First-principles data

* half-Heusler titanium nickel stannide: HSE06 rigidity modulus μ of the isotropic aggregate 77.0 GPa, polycrystalline elastic modulus E 195 GPa, isotropic Poisson's ratio 0.269, elastic stiffness c11 248 GPa, elastic stiffness c12 88.0 GPa, elastic stiffness c13 88.0 GPa [observed: shear modulus 67.5 GPa (half-Heusler, isotropic polycrystal, printed as c44, RUS), Young's modulus 171.6 GPa, Poisson's ratio 0.271 (half-Heusler, polycrystal, hot-pressed)]